First-principles data

Task: estimate the PET-OMat-S (machine-learned potential) result for CdIrLi2 in I4/mmm, No. 139.
Answer: single-crystal elastic constant C44 45.94 GPa, νH 0.307, longitudinal acoustic velocity (polycrystalline average) 3.628 km/s, polycrystalline shear wave velocity 1.915 km/s and ΘD (elastic) 258.9 K

Q: What does r²SCAN give for a sheet of CoI2 (on the lattice of CdI2)?
A: The hole eff. mass (directional harmonic avg.) is 0.983 m_0 and the largest atomic spin magnetic moment is 2.535 μ_B.

Q: What does PBEsol give for Cu2ZnSnS4 in Fmm2, No. 42 (remark: doubtful: it relaxed to a cell whose proportions differ from the given one's by over 8%)?
A: The volume is 19.4 A^3/atom.
Experimentally, Cu2ZnSnS4 (I-4) has a volume of 20.02 Å³/atom (293 K, diffraction).

Q: What does MACE-MPA-0 (machine-learned potential) give for ZrPtIn in P-62m?
A: The single-crystal elastic constant C44 is 55.94 GPa, the νH is 0.341, the longitudinal acoustic velocity (polycrystalline average) is 4.137 km/s, the polycrystalline shear wave velocity is 2.034 km/s and the ΘD (elastic) is 250.8 K.

Task: estimate the PBEsol result for Sc2HfNiCu2Al3 in Ima2, No. 46.
Answer: density of electronic states g(E) within roughly 0.4 eV on either side of the Fermi level 0.526 states/eV per atom and energy relative to the Amm2 ordering -3.485 meV/atom

Task: estimate the r²SCAN result for PbGeTeO6 in P-6c2.
Answer: volume 13.7 A^3/atom

Q: What does PET-OMat-S (machine-learned potential) give for Pt3AgRh4 in P2/m?
A: The ΔHf is 0.03 eV atom⁻¹.

Task: estimate the PBEsol result for ScIn4 in P21/m.
Answer: density of electronic states g(E) within roughly 0.2 eV on either side of the Fermi level 0.482 states/eV per atom

Task: estimate the PBEsol result for Ca3RhCu in P21/m, No. 11.
Answer: ΔHf -0.20 eV atom⁻¹

Q: What does r2SCANh give for LuHBrI in P3m1, No. 156?
A: The calculated bandgap energy is 4.11 eV.

Task: estimate the HISS result for PbHg3S4 in P-43m.
Answer: calculated bandgap energy 1.41 eV

Q: What does r²SCAN give for Ti4Co2AgIn4 in P2/m, No. 10?
A: The density of electronic states g(E) within roughly 0.4 eV on either side of the Fermi level is 0.657 states/eV per atom.

Task: estimate the PBEsol result for FeCoPtNi in Pmmm, No. 47.
Answer: mL (most magnetic element) 0.062 μ_B

Task: estimate the HSE06 result for KTlMnSnI6 in R3, No. 146.
Answer: ΔHf -0.95 eV atom⁻¹

Q: What does HSE06 give for MgRuO4 in I41/amd, No. 141?
A: The calculated Eg (direct) is 2.034 eV, the largest atomic spin magnetic moment is 1.074 μ_B and the median optical transition energy E_med is 6.897 eV.

Q: What does HSE06 give for fluorite-type SnO2 in Fm-3m, No. 225?
A: The volume is 10.8 A^3/atom.
Measurements on SnO2 (P42/mnm) find a volume of 11.92 Å³/atom (diffraction).